Calculations on a Hf-for-Bi substitution in a sheet of NiBi₂F₈ (1 of 6 replaced) with hybrid DFT (HSE06) (remark: not the ground state; doubtful) yield a calculated width of the largest electronic gap close to E_F of 1.395 eV.
Calculations on cubic NiO with r²SCANh (remark: not the ground state) yield a calculated width of the largest electronic gap close to E_F of 2.460 eV, a calculated gap between the highest occupied and lowest unoccupied levels of 2.460 eV and a maximum spin magnetic moment on a single atom of 1.742 μB. In experiments on it, the band gap is 4.3 eV (rocksalt (cubic)) and the ordered moment is 1.8 μB (for Ni, antiferromagnetic).
With r²SCAN+rVV10, we obtain for a Te-for-Mo substitution in MoO₃-II (No. 11) (1 of 8 replaced) a calculated width of the largest electronic gap close to E_F of 1.654 eV and a calculated gap between the highest occupied and lowest unoccupied levels of 1.654 eV. As measured, undoped MoO3 (Pnma) has an optical gap of 3.05 eV (direct edge, optical spectra).
Calculations on a Sn-for-Cu substitution in CuO₂F₂ (No. 12) (25% Sn doping) with HSE06+D3(BJ) yield a calculated width of the largest electronic gap close to E_F of 1.367 eV, a calculated gap between the highest occupied and lowest unoccupied levels of 1.367 eV, a net μ_spin per cell of 9 μB and a maximum spin magnetic moment on a single atom of 0.807 μB.
With DFT (PBEsol), we obtain for La3CuSnSe7 (P63) a calculated width of the largest electronic gap close to E_F of 1.159 eV and a calculated gap between the highest occupied and lowest unoccupied levels of 1.159 eV.
With DFT (PBEsol), we obtain for a neutral O vacancy in layered antiperovskite Li7O2Br3 (I4/mmm) (24-atom cell) a calculated width of the largest electronic gap close to E_F of 2.771 eV and a calculated gap between the highest occupied and lowest unoccupied levels of 1.431 eV.
With r²SCAN+SOC, we obtain for Ga4NP2As (Pmm2) a calculated width of the largest electronic gap close to E_F of 0.558 eV and a calculated gap between the highest occupied and lowest unoccupied levels of 0.558 eV.
With DFT (PBEsol), we obtain for a neutral P monovacancy (site 1 of 5) in InGa₅P₅As (No. 8) (36-atom supercell) a calculated width of the largest electronic gap close to E_F of 0.318 eV and a calculated gap between the highest occupied and lowest unoccupied levels of 0.000 eV.
Calculations on HfBr₂I₂ (No. 2) with r²SCAN+D3(BJ)-ATM yield a calculated width of the largest electronic gap close to E_F of 2.723 eV and a calculated gap between the highest occupied and lowest unoccupied levels of 2.723 eV.
Calculations on a Te-for-Se substitution in BaAg₂SnS₂Se₂ (No. 5) (1 of 8 replaced) with rMS-RPBEl yield a calculated width of the largest electronic gap close to E_F of 0.524 eV and a calculated gap between the highest occupied and lowest unoccupied levels of 0.524 eV.
Calculations on Se substituting for As (site 5 of 5) in In8PAs7 (Pmm2) (1 in 14) with hybrid DFT (HSE06) yield a calculated width of the largest electronic gap close to E_F of 0.353 eV and a calculated gap between the highest occupied and lowest unoccupied levels of 0.000 eV.
With rev-vdW-DF2, we obtain for ScGa₅Al₂N₈ (No. 8) a calculated width of the largest electronic gap close to E_F of 2.437 eV and a calculated gap between the highest occupied and lowest unoccupied levels of 2.437 eV.
With hybrid DFT (HSE06), we obtain for a S-for-Se substitution in KGaSe₂ (No. 15) (1 of 16 replaced) a calculated width of the largest electronic gap close to E_F of 3.414 eV and a calculated gap between the highest occupied and lowest unoccupied levels of 3.414 eV.
Calculations on a neutral Al antisite on the Ga site in GaAl₇P₈ (No. 156) (64-atom supercell) with r²SCAN+D3(BJ) yield a calculated width of the largest electronic gap close to E_F of 2.061 eV and a calculated gap between the highest occupied and lowest unoccupied levels of 2.061 eV.
Calculations on SrBi2O6 (P-31m) with hybrid DFT (HSE06) yield a calculated width of the largest electronic gap close to E_F of 2.937 eV and a calculated gap between the highest occupied and lowest unoccupied levels of 2.937 eV. Experimentally, it has an optical gap of 2.0 eV (diffuse reflectance).
Calculations on WMoSSe₃ (No. 11) with r²SCAN+D3(BJ) yield a calculated width of the largest electronic gap close to E_F of 0.999 eV and a calculated gap between the highest occupied and lowest unoccupied levels of 0.999 eV.